PET-OMat-S+D3(BJ) (machine-learned potential) run on AgAuS (P1, no. 1), P1 order with 62% unlike pairs finished: mean atomic volume = 22 A^3/atom
HSE06 run on NbW₅Mo (Fmm2, no. 42), +2.25% biaxial strain in the (001) plane finished: mean atomic volume = 16 A^3/atom
r2SCAN run on Cu₃SbTe₄ (I-42m, no. 121) finished: mean atomic volume = 28 A^3/atom
MACE-MPA-0 (machine-learned potential) run on CuNiSn (P-62m, no. 189) finished: mean atomic volume = 15 A^3/atom
PET-OMat-S+D3(BJ) (machine-learned potential) run on C₁₀H₁₀Cl₂CdN₆O₂ (P-1, no. 2), +1.2% biaxial strain in the (001) plane finished: mean atomic volume = 11 A^3/atom
r2SCAN run on NaAgBaFeV₂O₈ (P3m1, no. 156), -1% biaxial strain in the (0001) plane finished: mean atomic volume = 13 A^3/atom
SevenNet-0 (machine-learned potential) run on CrHfTaC₃ (Imm2, no. 44) finished: mean atomic volume = 11 A^3/atom
PET-MAD-S 1.6+D3(BJ) (machine-learned potential) run on ordered Rb₀.₅Na₀.₅ScS₂ (P-6m2, no. 187) finished: mean atomic volume = 22 A^3/atom
PET-OMat-S (machine-learned potential) run on Pt5NiGeSi2 (I-4m2) finished: mean atomic volume = 16 A^3/atom
PBEsol run on Li₆H₂ClF₃ (Cm, no. 8) finished: mean atomic volume = 10 A^3/atom
PET-OMat-S (machine-learned potential) run on La₂Cu₂CSi₂ (C2/m, no. 12) finished: mean atomic volume = 18 A^3/atom
r2SCAN run on Cr₄CoNiB₄ (Pmmm, no. 47) finished: mean atomic volume = 9 A^3/atom
r2SCAN run on Mo2TiCrN4 (Imma) (remark: doubtful) finished: mean atomic volume = 10 A^3/atom
BLYP run on ZrTi₂N₃ (I4/mmm, no. 139), -2.25% uniaxial strain along [110] finished: mean atomic volume = 11 A^3/atom
SevenNet-0 (machine-learned potential) run on Hf3Co2V2Si5 (Pmm2) finished: mean atomic volume = 16 A^3/atom
HSE06 run on PdNiSi₂ (P2₁/m, no. 11), at 6 GPa finished: mean atomic volume = 13 A^3/atom
r2SCAN run on ordered SnS₀.₂Te₀.₈ (R3m, no. 160) finished: mean atomic volume = 31 A^3/atom
PBEsol run on TaV₃Cu₂ (C2/m, no. 12) finished: mean atomic volume = 13 A^3/atom
r2SCAN run on Fe6BSi2 (P-62m), -1.5% biaxial strain in the (0001) plane finished: mean atomic volume = 11 A^3/atom
PET-OMat-S (machine-learned potential) run on Co₂Al₃ (I4/mmm, no. 139) finished: mean atomic volume = 12 A^3/atom
rVV10 run on C2H2N6O4 (P21/c), at 1.5 GPa finished: mean atomic volume = 10 A^3/atom [experimental value: C2H2N6O4 (P21/c) at ambient pressure: volume 11.47 Å³/atom (293 K, diffraction)]
HSE06 run on AlGeTaO6 (P42nm), +1% uniaxial strain along [001] finished: mean atomic volume = 10 A^3/atom
r2SCAN run on lithium tetraselenophosphate (Pmn2₁, no. 31) finished: mean atomic volume = 23 A^3/atom
r2SCAN+rVV10 run on Ba6Bi3N2 (I4/mmm) finished: mean atomic volume = 37 A^3/atom